First-principles data

Q: What does HSE06 give for monoclinic SrSnP₂O₈ in C2/m?
A: The calculated E_gap is 5.77 eV.
In experiments on SrSnP2O8 (phase not stated), the optical gap is 3.76 eV (UV absorption edge, UV-Vis absorption).

Task: estimate the HSE06 result for orthorhombic Cu₂HgSnSe₂Te₂ in Fmm2 (remark: doubtful).
Answer: calculated E_gap 0.24 eV

Q: What does HSE06 give for HfTi2Cu3 in P-3m1?
A: The calculated E_gap is 0.00 eV.

Q: What does HISS give for cubic MgCd₇C₄ in P4̄3m?
A: The calculated E_gap is 0.00 eV.

Task: estimate the HSE06 result for hexagonal TiNi₂Si in P6₃/mmc (fixed ScNi₂Si cell).
Answer: calculated E_gap 0.00 eV

Q: What does DD-r2SCANH give for orthorhombic InGaAl₃As₅ in Imm2 (fixed InGaAl₃P₅ cell)?
A: The calculated E_gap is 2.05 eV.

Q: What does r²SCAN give for rhombohedral GaAl₃SbAs₃ in R3m?
A: The calculated E_gap is 0.84 eV.

Q: What does LDA give for Ba2ZnH6 in P-3m1 (-1.2% biaxial strain in the (0001) plane)?
A: The calculated E_gap is 1.20 eV.

Q: What does HISS give for trigonal In₃PAsSb in P3m1?
A: The calculated E_gap is 0.27 eV.

Q: What does DD-RSH-CAM+SOC give for monoclinic Lu₂BrClI₄ in Pm?
A: The calculated E_gap is 4.05 eV.

Q: What does HSE06+D3(BJ) give for trigonal InGa₂TeSe₂ in P3m1 ((0001)-plane biaxial strain: +3.6%)?
A: The calculated E_gap is 0.28 eV.

Task: estimate the r²SCAN result for rhombohedral PtTe in R3m.
Answer: calculated E_gap 0.00 eV
In the lab, PtTe (orthorhombic) shows a band gap of 0 eV (a metal, no gap).

Task: estimate the HSE12 result for cubic TaSTe in F4̄3m.
Answer: calculated E_gap 0.00 eV

Task: estimate the HSE06 result for monoclinic SrTa₂O₆ in C2/m ([100]–[010] shear strain: +1.2%).
Answer: calculated E_gap 5.83 eV
As measured, unstrained SrTa2O6 (Pnma) has a band gap of 4.4 eV (powder, diffuse-reflection absorption spectroscopy).

Q: What does PBEsol give for defect chalcopyrite ZnAl₂Se₄?
A: The calculated E_gap is 2.19 eV.
In experiments on it, the band gap is 3.52 eV (13 K, optical energy gap).

Q: What does HSE06 give for SrCu2Te2 in I4/mmm (-2.4% uniaxial strain along [100])?
A: The calculated E_gap is 0.98 eV.